Simulation summary

Crystal	Space group	Case	Functional	Remark	Result	expt.
LiTaRuSi	F-43m, no. 216	-	SG4	-	compression modulus 203 GPa	-
PbCu2O2	I41/amd, no. 141	-	PBEsol+U	-	calculated minimum vertical band gap 1.117 eV	PbCu2O2 (C2/c): band gap = 1.7 eV (powder, optical measurement)
Mn4P3	C2/m	at 3 GPa	DFT-HSE06	-	calculated electronic band gap 0.0 eV	-
Hf2ZrSiSe8	P-42m	-	DFT-r2SCAN	doubtful	hole eff. mass (directional harmonic avg.) 0.764 m0	-